DFT results

DFT-LDA predicts that the rock salt CdO (001) surface (t$_{film}$ = 11.8 Å) (remark: doubtful) has an electron work function of 5.28 eV.

r²SCAN predicts that the cubic LaH$_2$ (110) surface (t$_{film}$ = 4.0 Å) has an electron work function of 1.95 eV.

GGA-PBE predicts that a sheet of C has an electron work function of 4.24 eV.

MS2 predicts that the Al1 Ge1 Na1 (100) surface [P4/nmm] (t$_{film}$ = 6.3 Å) (remark: doubtful) has an electron work function of 3.69 eV.

DFT-LDA gives the As1 Si1 Ta1 (100) surface [P4/nmm] (t$_{film}$ = 3.5 Å) an electron work function of 5.03 eV.

GGA-PBE gives the α′-CoFe (110) surface (t$_{film}$ = 16.1 Å) an electron work function of 4.84 eV.

GGA-PBE predicts that the (010) surface of Co4HfZrSi4 [C2/m] (7.5 Å film) has an electron work function of 4.53 eV.

GGA-PBE predicts that the Ga2 Li1 Sc2 (100) surface [P4/mbm] (t$_{film}$ = 13.7 Å) has an electron work function of 3.48 eV.

DFT-LDA predicts that the (11-20) surface of HfZrN2 [P-6m2] (7.8 Å film) has an electron work function of 4.06 eV.

GGA-PBEsol predicts that a thin (010)-oriented layer of Ge1 Si1 Ti1 (slab thickness of about 9 Å, indexed in the ordered cell, Ge atoms nearest the surface replaced with Pd) has an electron work function of 4.31 eV.

GGA-PBE gives the (001) surface of PtSn4 [Ccce] (13.1 Å film) an electron work function of 4.21 eV. Experiment gives PtSn4 (orthorhombic PtSn4, Ccce) a work function of 4.7 eV (film, (010) face, photoemission secondary electron cut-off).

GGA-PBEsol gives the (001) surface of rock-salt ZrN [Fm-3m] (6.8 Å film) (remark: doubtful) an electron work function of 2.29 eV. As measured, ZrN (Fm-3m) has a work function of 3.9 eV.

GGA-PBE predicts that the (0001) surface of dhcp Pd [P63/mmc] (15.8 Å film) has an electron work function of 5.24 eV. When Pd (fcc (A1), Fm-3m) is measured, the work function is 4.99 eV.

GGA-PBEsol predicts that a two-dimensional crystal of S1 Si1 Sn1 Te3 (remark: doubtful) has an electron work function of 5.01 eV.

r²SCAN gives a thin (11$\bar{2}$0)-oriented layer of Al2 Si2 Sr1 (slab thickness of about 8 Å, indexed in the ordered cell, Sr atoms nearest the surface replaced with Y) an electron work function of 3.92 eV.

GGA-PBEsol predicts that the hcp Tl (0001) surface (t$_{film}$ = 8.3 Å) has an electron work function of 3.71 eV. In experiments on Tl (P63/mmc), the work function is 3.68 eV (photoelectric).

DFT-LDA gives a two-dimensional crystal of Mo1 Re1 S4 an electron work function of 4.72 eV.

GGA-PBEsol gives the (001) surface of TiTaSi4 [P2/c] (8.3 Å film) an electron work function of 4.29 eV.

GGA-PBE predicts that the (10-10) surface of PdTe2 [P-3m1] (10.6 Å film) has an electron work function of 4.85 eV.

GGA-PBE predicts that the ordered TiSi$_{0.5}$Ge$_{0.5}$ (110) surface [P2/m] (t$_{film}$ = 9.1 Å) has an electron work function of 4.48 eV.

GGA-PBEsol gives a (001) slab of osbornite (TiN) (t$_{film}$ = 10.5 Å) an electron work function of 2.93 eV. Experimentally, TiN (Fm-3m) has a work function of 3.74 eV.

GGA-PBE gives the B27 TiSi (100) surface (t$_{film}$ = 16.3 Å) an electron work function of 2.93 eV.

GGA-PBE predicts that the Cr (111) surface [Im$\bar{3}$m] (t$_{film}$ = 9.9 Å) (remark: doubtful) has an electron work function of 4.09 eV. Experiment gives Cr (Im-3m) a work function of 4.44 eV (photoelectric).

r²SCAN predicts that the orthorhombic PtGe (001) surface (t$_{film}$ = 9.1 Å) has an electron work function of 4.78 eV.